Within RPA@r2SCAN, W₂Cr₃N₅ (P6̄m2) is found to have a formation energy from the elements of -0.37 eV/atom.

MoP₂ (C2/m) was studied in GGA-PBEsol, where its volume equals 14.3 Å³ per atom.

Within r2SCAN+D3(BJ), C₆H₁₂Cl₂HgN₄O₃ (P1̄) (remark: doubtful: the cell isn't fully relaxed) is found to have a volume of 10.4 Å³ per atom. Experiment gives it a volume of 10.76 Å³/atom (294 K, diffraction).

Within MACE-MPA-0 (machine-learned potential), SrCoMgGa₂ (P4/mmm) is found to have a Hill shear modulus of 32.63 GPa, an E_VRH of 81.71 GPa, a C11 of 159.4 GPa, a C12 of 9.57 GPa, a C13 of 8.72 GPa and a C33 of 124.6 GPa.

Co2RhNi2Al5 (Amm2) (+1% biaxial strain in the (010) plane) was studied in r²SCAN (remark: doubtful: the k-mesh, or the interpolation on it, may be too coarse), where its density of states N(E) averaged over approximately E_F ± 0.2 eV equals 0.518 states/eV per atom.

Within GGA-PBEsol, Sr₂RhMnN (P4/mmm) is found to have a C13 of 36.07 GPa, a C33 of 275.6 GPa, a C44 of 33.94 GPa, a maximum spin magnetic moment on a single atom of 3.982 Bohr magnetons, an isotropic Poisson ratio (VRH) of 0.278 and a longitudinal sound speed in the polycrystalline material of 4.554 km s⁻¹.

CSe₂ (P4₂/mnm) was studied in GGA-PBEsol, where its theoretical energy band gap equals 2.36 eV.

Pt5Pd2Zn (I4/mmm) was studied in WC, where its density of states N(E) averaged over approximately E_F ± 0.2 eV equals 1.005 states/eV per atom.

Within HSE06+D3, C₁₆H₂₄Cl₂N₂O₄ (P1̄) is found to have a cell length a of 5.205 Å, a b of 8.727 Å, a ρ_calc of 1.508 g/cm^3, an avg. NN distance r_NN of 1.149 Å, a shortest O nearest-neighbour distance of 1.240 Å and a maximum first-shell bond length around oxygen of 1.256 Å. In experiments on C16H24Cl2N2O4 (P-1), a = 5.124, b = 8.706, c = 10.451 Å (on the paper's own axes).

Within r2SCAN+D3(BJ), HfSnS₂Se₂ (P3̄m1) is found to have a hole effective mass (harmonic mean over directions) of 0.353 m_e.

Within r²SCAN, MnSe (P6₃/mmc) (90° spin-spiral state) (remark: doubtful: it relaxed to a cell whose proportions differ from the given one's by over 8%) is found to have a magnetic moment per atom of 0.00 μB/atom.

TaNb₂Mn₃ (I4/mmm) was studied in GGA-PBEsol, where its volume equals 13.8 Å³ per atom.

La₄Co₂ZnCd₂ (Pm) ((001) in-plane biaxial strain of +3%) was studied in WC, where its density of states N(E) averaged over approximately E_F ± 0.2 eV equals 0.859 states/eV per atom.

RuAsSe (P2₁) was studied in GGA-PBEsol, where its hole effective mass (harmonic mean over directions) equals 0.782 m_e.

NiCo4Pd (P3m1) was studied in MACE-MPA-0 (machine-learned potential), where its volume equals 11.8 Å³ per atom.

fcc Ar ((111) in-plane biaxial strain of +1.6%) was studied in r2SCAN+D3(BJ), where its volume equals 38.1 Å³ per atom.